Relaxed structures from a DFT study of Sc on Nb's site in LiNbO3 (R3c)

They can include metastable forms and reference structures, such as a clean host or a free molecule. Learned potentials proposed many of the starting structures, and made any amorphous part.

A periodic cell (Li16Nb15O48Sc, charge +2), relaxed in HSE06 with forces of up to 0.21 eV/Å left:
80
Lattice="-5.1376 -8.8986 0 -10.2753 0 0 -5.1376 -2.9662 -9.2559" pbc="T T T"
Li -12.838 -7.389 -9.223
Li -7.684 -7.268 -9.237
Nb -17.818 -10.125 -8.903
Nb -12.923 -10.375 -8.503
Nb -15.419 -5.972 -8.539
Nb -10.297 -5.956 -8.533
O -17.322 -8.84 -7.67
O -11.952 -6.212 -7.69
O -6.81 -6.159 -7.684
O -14.801 -4.448 -7.697
O -6.848 -2.874 -7.689
O -14.569 -10.633 -7.65
O -12.242 -8.907 -7.576
O -14.426 -7.265 -7.627
O -9.294 -7.215 -7.629
O -9.818 -4.349 -7.629
O -9.137 -10.599 -7.45
O -12.297 -2.77 -7.368
Li -12.928 -4.653 -7.091
Li -7.809 -4.551 -7.016
Li -15.426 -8.896 -6.912
Li -10.29 -8.859 -6.798
O -13.363 -2.293 -6.528
Sc -5.389 -3.019 -6.398
Nb -12.849 -7.407 -6.21
Nb -7.691 -7.394 -6.202
Nb -10.249 -2.978 -6.128
O -8.361 -5.873 -5.357
O -13.466 -5.766 -5.38
O -16.024 -10.316 -5.328
O -10.886 -10.278 -5.292
O -13.85 -8.682 -5.291
O -8.701 -8.671 -5.308
O -16.344 -7.612 -5.312
O -11.243 -7.588 -5.316
O -11.349 -4.23 -5.266
O -8.65 -3.159 -5.273
O -6.176 -4.395 -5.221
Li -10.171 -6.032 -4.659
Li -15.355 -5.942 -4.682
Li -12.801 -10.333 -4.589
Li -7.599 -10.179 -4.568
Nb -7.575 -4.437 -3.963
Nb -10.314 -9.013 -3.941
Nb -15.397 -8.894 -3.89
Nb -12.773 -4.622 -3.792
O -4.217 -4.656 -3.077
O -12.273 -2.959 -3.087
O -11.936 -9.16 -3.002
O -6.773 -9.129 -3.037
O -14.779 -7.355 -2.999
O -9.683 -7.389 -3.016
O -9.373 -4.699 -3.044
O -7.091 -2.959 -2.975
O -9.281 -1.295 -2.993
O -4.122 -1.346 -3.018
O -11.896 -5.904 -2.895
O -6.759 -5.823 -2.919
Li -12.885 -7.559 -2.522
Li -7.789 -7.538 -2.386
Li -5.12 -2.985 -2.311
Li -10.276 -2.95 -2.33
Nb -10.092 -5.865 -1.718
Nb -5.275 -5.956 -1.63
Nb -7.723 -1.48 -1.557
Nb -2.571 -1.508 -1.611
O -8.291 -8.842 -0.754
O -11.21 -1.776 -0.765
O -13.474 -8.819 -0.695
O -8.568 -6.157 -0.691
O -13.748 -6.071 -0.704
O -10.902 -4.492 -0.724
O -5.758 -4.411 -0.716
O -8.716 -2.809 -0.704
O -3.602 -2.759 -0.673
O -6.091 -1.69 -0.682
O -11.151 -7.347 -0.642
O -6.05 -7.245 -0.589
Li -4.991 -0.11 -0.151
Li -10.277 -0.123 -0.111

A periodic cell (Li16Nb15O48Sc, charge +1, net moment 1 μB), relaxed in HSE06 with forces of up to 0.14 eV/Å left:
80
Lattice="-5.1376 -8.8986 0 -10.2753 0 0 -5.1376 -2.9662 -9.2559" pbc="T T T"
Li -7.714 -7.429 -9.253
Nb -18.017 -10.369 -8.573
Nb -15.39 -6.024 -8.579
Nb -10.249 -5.925 -8.558
Nb -12.894 -10.37 -8.526
O -9.391 -10.615 -7.789
O -14.578 -4.55 -7.763
O -17.378 -8.861 -7.657
O -14.388 -7.313 -7.669
O -9.241 -7.241 -7.682
O -11.888 -6.241 -7.673
O -6.905 -2.915 -7.728
O -11.879 -2.795 -7.689
O -14.538 -10.565 -7.65
O -12.163 -8.944 -7.567
O -6.725 -6.146 -7.643
O -9.715 -4.414 -7.624
Li -10.204 -8.862 -7.148
Li -12.7 -4.555 -7.133
Li -15.447 -8.885 -6.944
Li -7.845 -4.519 -6.905
Sc -5.303 -3.272 -6.675
Nb -12.837 -7.428 -6.216
Nb -7.707 -7.412 -6.23
Nb -10.345 -2.896 -6.244
O -13.466 -5.863 -5.363
O -8.42 -5.926 -5.375
O -6.29 -4.398 -5.35
O -11.501 -4.169 -5.382
O -16.093 -10.291 -5.341
O -13.854 -8.726 -5.332
O -8.725 -8.71 -5.32
O -11.211 -7.713 -5.315
O -16.357 -7.614 -5.327
O -8.765 -3.185 -5.324
O -4.032 -2.484 -5.154
O -5.153 -1.82 -5.131
Li -5.156 -5.891 -4.654
Li -10.232 -5.858 -4.646
Li -7.61 -10.227 -4.469
Li -7.941 -1.511 -4.495
Nb -7.634 -4.475 -3.971
Nb -15.406 -8.852 -3.907
Nb -10.178 -8.799 -3.831
Nb -12.774 -4.554 -3.835
O -11.862 -9.183 -3.126
O -9.382 -4.719 -3.069
O -4.221 -4.638 -3.105
O -7.079 -2.916 -3.081
O -6.749 -9.107 -3.003
O -14.759 -7.355 -3.023
O -9.551 -7.34 -2.953
O -11.835 -5.844 -3.008
O -6.716 -5.776 -2.996
O -12.248 -2.945 -3.043
O -9.277 -1.296 -3.046
O -4.101 -1.229 -2.915
Li -10.247 -2.974 -2.403
Li -5.117 -2.951 -2.351
Li -12.815 -7.484 -2.278
Li -7.631 -7.417 -2.265
Nb -10.195 -5.891 -1.578
Nb -5.147 -5.917 -1.609
Nb -7.684 -1.528 -1.623
Nb -2.552 -1.465 -1.546
O -13.429 -8.852 -0.808
O -8.676 -2.848 -0.78
O -8.349 -8.826 -0.721
O -11.247 -7.207 -0.746
O -6.139 -7.217 -0.711
O -13.77 -6.123 -0.746
O -8.6 -6.096 -0.654
O -10.928 -4.386 -0.736
O -5.753 -4.389 -0.737
O -3.543 -2.791 -0.678
O -11.172 -1.687 -0.716
O -6.062 -1.707 -0.716
Li -15.349 -8.863 -0.304
Li -10.319 -8.875 -0.039
Li -7.642 -4.419 -0.011

A periodic cell (Li16Nb15O48Sc), relaxed in HSE06 with forces of up to 0.13 eV/Å left:
80
Lattice="-5.1376 -8.8986 0 -10.2753 0 0 -5.1376 -2.9662 -9.2559" pbc="T T T"
Li -12.827 -7.378 -9.245
Nb -17.718 -10.341 -8.663
Nb -15.442 -5.964 -8.561
Nb -12.853 -10.343 -8.523
Nb -10.264 -5.949 -8.523
O -17.281 -8.859 -7.654
O -14.418 -7.253 -7.658
O -6.824 -6.174 -7.691
O -11.93 -6.129 -7.679
O -14.847 -4.452 -7.744
O -11.699 -2.816 -7.749
O -6.769 -2.827 -7.739
O -14.458 -10.572 -7.635
O -12.203 -8.839 -7.617
O -9.295 -7.279 -7.647
O -9.621 -4.442 -7.635
O -9.018 -10.724 -7.268
Li -12.932 -4.332 -7.068
Li -7.742 -4.51 -6.966
Li -15.374 -8.877 -6.9
Li -10.283 -8.89 -6.799
Sc -5.366 -2.981 -6.302
Nb -7.717 -7.402 -6.214
Nb -12.853 -7.349 -6.235
Nb -10.282 -2.971 -6.209
O -13.679 -2.542 -6.084
O -16.007 -10.318 -5.353
O -13.514 -5.743 -5.39
O -11.019 -10.189 -5.293
O -8.736 -8.67 -5.321
O -13.858 -8.64 -5.328
O -16.362 -7.616 -5.318
O -11.263 -7.525 -5.313
O -8.375 -5.903 -5.345
O -11.343 -4.239 -5.319
O -8.657 -3.178 -5.332
O -6.212 -4.417 -5.242
Li -17.955 -10.29 -4.725
Li -12.883 -10.34 -4.624
Li -10.185 -5.979 -4.635
Li -15.411 -5.937 -4.634
Nb -10.361 -8.989 -3.942
Nb -15.419 -8.889 -3.905
Nb -7.598 -4.453 -3.942
Nb -12.795 -4.59 -3.847
O -6.789 -9.12 -3.055
O -9.393 -4.697 -3.069
O -4.212 -4.661 -3.052
O -12.292 -2.936 -3.141
O -11.955 -9.102 -2.956
O -14.777 -7.362 -3.012
O -9.685 -7.369 -3.041
O -7.092 -2.937 -2.997
O -9.285 -1.291 -3.02
O -4.176 -1.339 -3.031
O -11.909 -5.857 -2.942
O -6.74 -5.789 -2.934
Li -7.751 -7.48 -2.389
Li -10.295 -2.963 -2.353
Li -12.878 -7.493 -2.313
Li -5.147 -2.997 -2.284
Nb -10.125 -5.891 -1.698
Nb -5.157 -5.966 -1.566
Nb -7.718 -1.49 -1.564
Nb -2.612 -1.493 -1.631
O -8.337 -8.862 -0.752
O -10.919 -4.47 -0.76
O -11.24 -1.769 -0.795
O -11.2 -7.277 -0.72
O -6.089 -7.275 -0.662
O -8.574 -6.137 -0.714
O -5.759 -4.43 -0.706
O -8.727 -2.824 -0.734
O -3.593 -2.807 -0.722
O -6.079 -1.722 -0.702
O -13.49 -8.878 -0.646
O -13.79 -6.205 -0.626
Li -12.834 -4.442 0
Li -10.321 -0.138 -0.048
Li -5.092 -0.057 -0.026

A periodic cell (Li16Nb15O48Sc, charge -1, net moment 1 μB), relaxed in HSE06 with forces of up to 0.20 eV/Å left:
80
Lattice="-5.1376 -8.8986 0 -10.2753 0 0 -5.1376 -2.9662 -9.2559" pbc="T T T"
Nb -17.975 -10.369 -8.554
Nb -12.853 -10.405 -8.553
Nb -15.405 -5.962 -8.55
Nb -10.273 -5.916 -8.541
O -14.494 -10.598 -7.671
O -9.334 -10.546 -7.706
O -17.335 -8.852 -7.665
O -12.19 -8.89 -7.657
O -14.407 -7.285 -7.67
O -9.26 -7.239 -7.678
O -11.897 -6.168 -7.652
O -6.76 -6.157 -7.654
O -14.69 -4.472 -7.723
O -9.629 -4.416 -7.658
O -11.834 -2.793 -7.681
O -6.749 -2.834 -7.727
Li -15.427 -8.921 -6.963
Li -10.233 -8.871 -7.042
Li -7.671 -4.453 -6.922
Li -12.807 -4.442 -6.937
Sc -5.092 -3.074 -6.382
Nb -12.862 -7.444 -6.239
Nb -7.728 -7.422 -6.221
Nb -10.279 -2.965 -6.226
O -8.737 -8.761 -5.372
O -13.869 -8.747 -5.352
O -11.207 -7.717 -5.359
O -11.247 -4.3 -5.37
O -16.067 -10.344 -5.347
O -11.064 -10.336 -5.258
O -16.365 -7.633 -5.333
O -13.472 -5.954 -5.341
O -8.385 -5.933 -5.347
O -6.229 -4.364 -5.319
O -13.676 -3.24 -5.306
O -8.662 -3.16 -5.33
Li -12.877 -1.516 -4.697
Li -10.275 -5.888 -4.592
Li -5.154 -5.921 -4.647
Li -7.802 -1.483 -4.591
Nb -12.88 -4.373 -3.956
Nb -7.606 -4.433 -3.96
Nb -15.433 -8.89 -3.914
Nb -10.27 -8.857 -3.874
O -11.804 -5.749 -3.077
O -9.321 -4.678 -3.054
O -4.169 -1.335 -3.061
O -11.902 -9.074 -2.986
O -6.79 -9.11 -3.035
O -14.783 -7.385 -3.033
O -9.591 -7.368 -3.032
O -6.706 -5.766 -2.994
O -4.205 -4.677 -3.023
O -12.19 -2.919 -2.994
O -7.054 -2.892 -3.037
O -9.279 -1.303 -3.036
Li -10.238 -2.995 -2.367
Li -12.813 -7.35 -2.331
Li -7.705 -7.386 -2.292
Li -5.133 -2.974 -2.311
Nb -10.277 -5.878 -1.662
Nb -5.143 -5.926 -1.6
Nb -7.711 -1.475 -1.593
Nb -2.556 -1.483 -1.602
O -8.368 -8.855 -0.755
O -11.288 -7.207 -0.758
O -8.706 -2.814 -0.75
O -13.488 -8.861 -0.721
O -6.141 -7.246 -0.729
O -13.775 -6.131 -0.729
O -8.657 -6.145 -0.725
O -10.918 -4.372 -0.738
O -5.772 -4.404 -0.719
O -3.58 -2.788 -0.728
O -11.223 -1.678 -0.698
O -6.081 -1.691 -0.699
Li -10.295 -8.852 -0.028
Li -5.137 -8.878 -0.014
Li -7.702 -4.475 -0.04
Li -12.838 -4.442 -0.017

A periodic cell (Li16Nb15O48Sc, charge -2), relaxed in HSE06 with forces of up to 0.21 eV/Å left:
80
Lattice="-5.1376 -8.8986 0 -10.2753 0 0 -5.1376 -2.9662 -9.2559" pbc="T T T"
Li -5.144 -2.966 -9.193
Nb -17.976 -10.366 -8.554
Nb -12.86 -10.378 -8.552
Nb -15.406 -5.945 -8.553
Nb -10.276 -5.93 -8.526
O -14.501 -10.587 -7.672
O -9.322 -10.545 -7.711
O -17.33 -8.85 -7.668
O -12.221 -8.851 -7.673
O -14.417 -7.265 -7.668
O -9.294 -7.254 -7.654
O -6.782 -6.163 -7.68
O -11.916 -6.13 -7.657
O -14.748 -4.456 -7.709
O -9.624 -4.419 -7.653
O -11.833 -2.79 -7.672
O -6.764 -2.8 -7.71
Li -15.411 -8.901 -6.967
Li -10.303 -8.951 -6.917
Li -7.644 -4.451 -6.931
Li -12.88 -4.387 -6.926
Sc -5.141 -2.965 -6.272
Nb -12.845 -7.402 -6.221
Nb -7.719 -7.415 -6.221
Nb -10.273 -2.973 -6.22
O -8.379 -5.924 -5.356
O -11.234 -4.294 -5.354
O -16.056 -10.341 -5.345
O -10.935 -10.212 -5.304
O -13.852 -8.731 -5.347
O -8.68 -8.742 -5.343
O -16.35 -7.624 -5.337
O -11.224 -7.583 -5.348
O -13.512 -5.916 -5.338
O -6.245 -4.364 -5.307
O -13.655 -3.224 -5.305
O -8.649 -3.141 -5.331
Li -12.82 -10.366 -4.672
Li -5.163 -5.909 -4.667
Li -12.856 -1.511 -4.691
Li -10.276 -5.932 -4.588
Nb -10.319 -8.979 -3.945
Nb -15.414 -8.895 -3.912
Nb -12.893 -4.371 -3.945
Nb -7.617 -4.439 -3.947
O -9.66 -7.383 -3.07
O -11.841 -5.742 -3.067
O -9.33 -4.683 -3.071
O -11.935 -9.101 -2.993
O -6.772 -9.105 -3.027
O -14.773 -7.384 -3.026
O -6.707 -5.781 -2.991
O -4.22 -4.656 -3.013
O -12.19 -2.919 -2.991
O -7.058 -2.92 -3.008
O -9.286 -1.311 -3.026
O -4.141 -1.33 -3.01
Li -12.808 -7.365 -2.342
Li -7.766 -7.406 -2.34
Li -10.252 -3.024 -2.337
Li -5.135 -2.968 -2.292
Nb -10.279 -5.933 -1.697
Nb -5.148 -5.934 -1.597
Nb -7.711 -1.474 -1.596
Nb -2.567 -1.481 -1.597
O -11.296 -7.23 -0.762
O -8.651 -6.167 -0.755
O -10.89 -4.407 -0.761
O -13.494 -8.871 -0.707
O -8.362 -8.863 -0.736
O -6.13 -7.249 -0.712
O -13.776 -6.128 -0.73
O -5.777 -4.41 -0.709
O -8.704 -2.809 -0.739
O -3.576 -2.794 -0.71
O -11.219 -1.682 -0.704
O -6.079 -1.692 -0.7
Li -10.298 -8.858 -0.027
Li -7.731 -4.48 -0.037
Li -12.807 -4.447 -0.034

A periodic cell (Li16Nb15O48Sc, charge +4, net moment 2 μB), relaxed in DD-RSH-CAM with forces of up to 0.30 eV/Å left:
80
Lattice="-5.1376 -8.8986 0 -10.2753 0 0 -5.1376 -2.9662 -9.2559" pbc="T T T"
Nb -17.967 -10.369 -8.561
Nb -15.409 -5.996 -8.565
Nb -10.279 -5.91 -8.585
Nb -12.863 -10.376 -8.5
O -9.361 -10.577 -7.751
O -14.576 -4.538 -7.76
O -14.508 -10.629 -7.657
O -9.211 -7.176 -7.723
O -11.907 -6.255 -7.719
O -6.852 -2.905 -7.688
O -17.401 -8.854 -7.635
O -14.402 -7.297 -7.649
O -6.696 -6.103 -7.575
O -9.767 -4.414 -7.638
O -11.897 -2.776 -7.645
O -12.174 -8.981 -7.502
Li -10.184 -8.82 -7.411
Li -12.66 -4.552 -7.142
Li -15.467 -8.945 -6.955
Li -7.922 -4.453 -7.024
Sc -5.157 -3.148 -6.778
Nb -12.976 -7.359 -6.283
Nb -7.717 -7.385 -6.274
Nb -10.326 -2.914 -6.246
O -16.022 -10.282 -5.37
O -8.882 -8.679 -5.389
O -8.314 -5.856 -5.368
O -13.491 -5.835 -5.373
O -13.861 -8.656 -5.313
O -16.446 -7.672 -5.315
O -11.241 -7.402 -5.306
O -11.475 -4.16 -5.342
O -8.756 -3.248 -5.331
O -6.094 -4.32 -5.245
O -3.781 -2.636 -5.048
Li -10.255 -5.626 -4.871
Li -17.815 -10.066 -4.684
Li -15.397 -5.959 -4.561
Li -7.983 -1.533 -4.519
O -4.651 -2.279 -4.184
Nb -10.352 -8.419 -4.05
Nb -15.423 -8.884 -3.916
Nb -7.793 -4.516 -3.858
Nb -12.766 -4.573 -3.803
O -4.181 -1.369 -3.35
O -11.793 -9.206 -3.243
O -6.793 -9.204 -3.052
O -4.21 -4.708 -3.076
O -7.122 -2.96 -3.094
O -9.261 -1.277 -3.056
O -14.846 -7.38 -3.019
O -11.839 -5.846 -2.954
O -6.768 -5.762 -2.979
O -9.429 -4.696 -3.013
O -12.265 -2.996 -2.965
O -9.568 -7.319 -2.902
Li -10.235 -2.961 -2.409
Li -7.632 -7.483 -2.252
Li -12.914 -7.443 -2.244
Li -5.262 -3.169 -2.162
Nb -5.156 -5.957 -1.603
Nb -7.692 -1.525 -1.643
Nb -10.24 -5.906 -1.487
Nb -2.453 -1.515 -1.538
O -13.385 -8.855 -0.82
O -8.335 -8.894 -0.803
O -8.697 -2.8 -0.779
O -3.592 -2.761 -0.756
O -6.06 -1.744 -0.775
O -11.263 -7.212 -0.681
O -6.171 -7.232 -0.7
O -13.808 -6.174 -0.729
O -10.926 -4.384 -0.672
O -5.749 -4.426 -0.733
O -11.156 -1.681 -0.66
O -8.641 -6.12 -0.61
Li -15.314 -8.831 -0.389
Li -10.262 -8.913 -0.076
Li -2.664 -4.468 -0.08
Li -7.638 -4.397 -0.086

A periodic cell (Li16Nb15O48Sc, charge +3, net moment 3 μB), relaxed in DD-RSH-CAM with forces of up to 0.41 eV/Å left:
80
Lattice="-5.1376 -8.8986 0 -10.2753 0 0 -5.1376 -2.9662 -9.2559" pbc="T T T"
Nb -18.005 -10.359 -8.557
Nb -15.402 -5.977 -8.551
Nb -10.271 -5.923 -8.569
Nb -12.893 -10.378 -8.531
O -9.389 -10.525 -7.758
O -14.532 -10.609 -7.663
O -9.229 -7.185 -7.663
O -11.888 -6.252 -7.684
O -14.582 -4.539 -7.741
O -6.899 -2.898 -7.717
O -12.198 -8.96 -7.573
O -17.401 -8.836 -7.649
O -14.383 -7.29 -7.645
O -6.693 -6.111 -7.582
O -9.769 -4.403 -7.642
O -11.91 -2.759 -7.646
Li -10.233 -8.78 -7.281
Li -12.69 -4.55 -7.125
Li -15.456 -8.925 -6.957
Li -7.924 -4.473 -7.012
Sc -5.2 -3.113 -6.776
Nb -12.94 -7.405 -6.268
Nb -7.702 -7.419 -6.234
Nb -10.332 -2.91 -6.243
O -8.321 -5.874 -5.354
O -16.035 -10.293 -5.347
O -13.853 -8.701 -5.323
O -8.758 -8.708 -5.31
O -16.387 -7.648 -5.321
O -11.207 -7.648 -5.345
O -13.435 -5.88 -5.349
O -6.133 -4.399 -5.307
O -11.457 -4.172 -5.348
O -8.752 -3.239 -5.344
O -3.691 -2.842 -5.25
O -4.765 -2.23 -4.865
Li -10.277 -5.742 -4.828
Li -15.376 -5.953 -4.572
Li -17.801 -10.219 -4.519
Li -7.989 -1.552 -4.488
Nb -10.294 -8.592 -3.97
Nb -15.412 -8.866 -3.91
Nb -7.791 -4.505 -3.872
Nb -12.792 -4.519 -3.829
O -11.831 -9.19 -3.16
O -4.225 -4.671 -3.102
O -7.106 -2.938 -3.129
O -6.74 -9.165 -3.013
O -14.822 -7.355 -3.027
O -9.631 -7.306 -2.955
O -11.855 -5.782 -2.97
O -6.767 -5.746 -2.977
O -9.418 -4.678 -3.014
O -12.292 -2.921 -2.999
O -9.256 -1.272 -3.042
O -4.176 -1.201 -2.878
Li -10.236 -2.923 -2.354
Li -7.626 -7.462 -2.253
Li -12.896 -7.444 -2.26
Li -5.195 -3.01 -2.305
Nb -5.153 -5.92 -1.607
Nb -7.684 -1.514 -1.629
Nb -10.274 -5.892 -1.508
Nb -2.492 -1.519 -1.52
O -13.408 -8.856 -0.8
O -8.347 -8.876 -0.786
O -8.681 -2.809 -0.779
O -11.285 -7.205 -0.697
O -6.17 -7.211 -0.728
O -13.802 -6.149 -0.743
O -8.658 -6.126 -0.654
O -10.927 -4.38 -0.678
O -5.738 -4.392 -0.736
O -3.531 -2.78 -0.659
O -11.139 -1.691 -0.679
O -6.064 -1.732 -0.745
Li -15.354 -8.844 -0.507
Li -7.647 -4.407 -0.059
Li -10.3 -8.908 -0.034
Li -2.629 -4.473 -0.003

A periodic cell (Li16Nb15O48Sc, charge +2), relaxed in DD-RSH-CAM with forces of up to 0.14 eV/Å left:
80
Lattice="-5.1376 -8.8986 0 -10.2753 0 0 -5.1376 -2.9662 -9.2559" pbc="T T T"
Li -12.84 -7.383 -9.227
Li -7.684 -7.259 -9.239
Nb -17.825 -10.13 -8.898
Nb -12.936 -10.374 -8.505
Nb -15.421 -5.972 -8.541
Nb -10.303 -5.949 -8.533
O -17.344 -8.848 -7.674
O -11.945 -6.222 -7.691
O -6.799 -6.174 -7.683
O -14.824 -4.451 -7.698
O -6.852 -2.852 -7.691
O -14.563 -10.647 -7.646
O -12.272 -8.909 -7.573
O -14.42 -7.239 -7.624
O -9.288 -7.186 -7.627
O -9.839 -4.354 -7.626
O -9.127 -10.617 -7.446
O -12.311 -2.759 -7.363
Li -12.936 -4.658 -7.108
Li -7.809 -4.557 -7.03
Li -15.43 -8.892 -6.917
Li -10.294 -8.85 -6.786
O -13.358 -2.303 -6.539
Sc -5.395 -3.009 -6.408
Nb -12.849 -7.406 -6.213
Nb -7.688 -7.398 -6.204
Nb -10.246 -2.984 -6.125
O -8.337 -5.879 -5.354
O -13.441 -5.772 -5.375
O -16.005 -10.322 -5.328
O -10.872 -10.271 -5.282
O -13.857 -8.656 -5.287
O -8.711 -8.655 -5.313
O -16.358 -7.629 -5.313
O -11.254 -7.599 -5.318
O -11.35 -4.206 -5.254
O -8.662 -3.184 -5.266
O -6.179 -4.372 -5.207
Li -10.149 -6.053 -4.66
Li -15.352 -5.937 -4.691
Li -12.799 -10.325 -4.586
Li -7.589 -10.161 -4.577
Nb -7.567 -4.439 -3.961
Nb -10.311 -9.014 -3.94
Nb -15.397 -8.891 -3.892
Nb -12.765 -4.623 -3.788
O -4.196 -4.679 -3.073
O -12.291 -2.97 -3.07
O -11.922 -9.168 -3.003
O -6.762 -9.147 -3.04
O -14.796 -7.366 -2.993
O -9.697 -7.394 -3.013
O -9.359 -4.723 -3.033
O -7.11 -2.963 -2.975
O -9.271 -1.276 -2.994
O -4.116 -1.328 -3.018
O -11.886 -5.892 -2.886
O -6.746 -5.804 -2.914
Li -12.883 -7.562 -2.541
Li -7.792 -7.547 -2.396
Li -5.114 -2.989 -2.315
Li -10.27 -2.945 -2.323
Nb -10.09 -5.874 -1.716
Nb -5.274 -5.955 -1.627
Nb -7.716 -1.479 -1.561
Nb -2.574 -1.506 -1.612
O -8.283 -8.85 -0.755
O -11.227 -1.786 -0.764
O -13.455 -8.824 -0.699
O -8.582 -6.173 -0.69
O -13.756 -6.096 -0.694
O -10.877 -4.494 -0.724
O -5.736 -4.414 -0.712
O -8.724 -2.782 -0.703
O -3.608 -2.738 -0.669
O -6.102 -1.702 -0.684
O -11.168 -7.327 -0.628
O -6.059 -7.228 -0.593
Li -4.993 -0.109 -0.169
Li -10.279 -0.127 -0.137

A periodic cell (Li16Nb15O48Sc, charge +1, net moment 1 μB), relaxed in DD-RSH-CAM with forces of up to 0.14 eV/Å left:
80
Lattice="-5.1376 -8.8986 0 -10.2753 0 0 -5.1376 -2.9662 -9.2559" pbc="T T T"
Li -7.717 -7.429 -9.254
Nb -18.012 -10.367 -8.58
Nb -15.393 -6.026 -8.574
Nb -10.25 -5.929 -8.553
Nb -12.902 -10.376 -8.525
O -9.375 -10.629 -7.799
O -17.402 -8.868 -7.654
O -14.38 -7.293 -7.663
O -9.238 -7.227 -7.68
O -11.877 -6.255 -7.671
O -14.604 -4.559 -7.749
O -6.902 -2.894 -7.728
O -11.879 -2.778 -7.69
O -14.533 -10.583 -7.647
O -12.183 -8.951 -7.573
O -6.716 -6.165 -7.641
O -9.739 -4.42 -7.623
Li -10.207 -8.858 -7.181
Li -12.703 -4.565 -7.151
Li -15.446 -8.886 -6.949
Li -7.855 -4.511 -6.904
Sc -5.306 -3.252 -6.679
Nb -12.83 -7.438 -6.211
Nb -7.707 -7.412 -6.228
Nb -10.355 -2.899 -6.242
O -13.433 -5.881 -5.352
O -8.398 -5.925 -5.372
O -11.518 -4.145 -5.378
O -16.078 -10.297 -5.341
O -13.862 -8.713 -5.331
O -8.724 -8.679 -5.306
O -11.222 -7.739 -5.311
O -16.369 -7.63 -5.325
O -6.299 -4.371 -5.343
O -8.791 -3.204 -5.323
O -4.044 -2.463 -5.163
O -5.149 -1.801 -5.147
Li -5.157 -5.883 -4.659
Li -10.201 -5.859 -4.639
Li -7.608 -10.218 -4.463
Li -7.968 -1.516 -4.484
Nb -7.633 -4.471 -3.978
Nb -15.406 -8.85 -3.912
Nb -10.179 -8.798 -3.825
Nb -12.762 -4.558 -3.828
O -11.843 -9.198 -3.115
O -9.366 -4.739 -3.063
O -4.201 -4.656 -3.11
O -7.108 -2.921 -3.078
O -9.266 -1.276 -3.052
O -6.735 -9.127 -3.006
O -14.786 -7.361 -3.02
O -11.821 -5.832 -3.001
O -6.707 -5.751 -2.999
O -12.263 -2.958 -3.032
O -9.567 -7.348 -2.948
O -4.088 -1.212 -2.922
Li -10.237 -2.974 -2.402
Li -5.112 -2.954 -2.355
Li -12.817 -7.482 -2.27
Li -7.623 -7.416 -2.272
Nb -10.192 -5.891 -1.576
Nb -5.144 -5.918 -1.609
Nb -7.683 -1.527 -1.626
Nb -2.552 -1.468 -1.547
O -13.41 -8.856 -0.812
O -8.681 -2.822 -0.773
O -8.326 -8.83 -0.726
O -11.251 -7.19 -0.742
O -6.142 -7.2 -0.718
O -13.78 -6.14 -0.75
O -8.608 -6.115 -0.653
O -10.9 -4.392 -0.73
O -5.732 -4.396 -0.735
O -3.555 -2.77 -0.675
O -11.187 -1.7 -0.716
O -6.076 -1.727 -0.713
Li -15.346 -8.863 -0.33
Li -10.324 -8.876 -0.043
Li -7.642 -4.416 -0.017

A periodic cell (Li16Nb15O48Sc), relaxed in DD-RSH-CAM:
80
Lattice="-5.1376 -8.8986 0 -10.2753 0 0 -5.1376 -2.9662 -9.2559" pbc="T T T"
Li -12.826 -7.374 -9.248
Nb -17.714 -10.341 -8.666
Nb -15.443 -5.964 -8.561
Nb -12.861 -10.341 -8.523
Nb -10.267 -5.948 -8.524
O -11.693 -2.795 -7.75
O -17.302 -8.867 -7.655
O -14.413 -7.228 -7.653
O -11.918 -6.15 -7.679
O -6.811 -6.19 -7.687
O -14.87 -4.453 -7.746
O -6.771 -2.804 -7.742
O -14.45 -10.587 -7.634
O -12.228 -8.842 -7.613
O -9.285 -7.255 -7.645
O -9.644 -4.448 -7.632
O -9.023 -10.729 -7.287
Li -12.941 -4.319 -7.073
Li -7.754 -4.515 -6.974
Li -15.374 -8.873 -6.902
Li -10.292 -8.872 -6.784
Sc -5.368 -2.97 -6.319
Nb -7.717 -7.404 -6.214
Nb -12.853 -7.348 -6.232
Nb -10.283 -2.972 -6.209
O -13.688 -2.533 -6.112
O -15.988 -10.322 -5.353
O -13.493 -5.748 -5.382
O -11.004 -10.187 -5.28
O -8.747 -8.655 -5.328
O -13.867 -8.62 -5.327
O -16.376 -7.634 -5.317
O -11.273 -7.537 -5.314
O -8.353 -5.909 -5.342
O -11.354 -4.213 -5.315
O -8.674 -3.199 -5.329
O -6.216 -4.39 -5.229
Li -17.957 -10.286 -4.751
Li -12.877 -10.337 -4.626
Li -10.166 -5.995 -4.637
Li -5.14 -5.929 -4.638
Nb -10.358 -8.991 -3.937
Nb -15.419 -8.889 -3.906
Nb -7.592 -4.453 -3.943
Nb -12.786 -4.598 -3.839
O -6.776 -9.139 -3.056
O -9.382 -4.72 -3.06
O -12.312 -2.948 -3.131
O -11.939 -9.115 -2.953
O -14.799 -7.374 -3.006
O -9.697 -7.374 -3.036
O -4.193 -4.685 -3.047
O -7.111 -2.944 -2.993
O -9.274 -1.274 -3.022
O -4.17 -1.323 -3.031
O -11.895 -5.847 -2.936
O -6.731 -5.769 -2.936
Li -7.746 -7.484 -2.398
Li -12.874 -7.5 -2.321
Li -10.288 -2.96 -2.346
Li -5.143 -3.003 -2.283
Nb -10.123 -5.896 -1.7
Nb -5.151 -5.972 -1.563
Nb -7.714 -1.49 -1.565
Nb -2.613 -1.493 -1.63
O -8.322 -8.87 -0.755
O -10.892 -4.473 -0.757
O -11.254 -1.78 -0.793
O -11.213 -7.259 -0.71
O -6.099 -7.256 -0.662
O -8.587 -6.153 -0.712
O -5.735 -4.436 -0.705
O -8.734 -2.802 -0.732
O -3.603 -2.785 -0.721
O -6.093 -1.738 -0.698
O -13.468 -8.885 -0.65
O -13.798 -6.222 -0.628
Li -10.325 -0.143 -0.061
Li -12.83 -4.439 0.001
Li -5.093 -0.058 -0.027
